DFT results

* BN (P-6m2): r2SCAN+rVV10 calculated direct band gap 5.067 eV [observed: BN (hexagonal (h-BN), P63/mmc): smallest direct gap = 6.4 eV (film, 300 K, photocurrent spectroscopy)]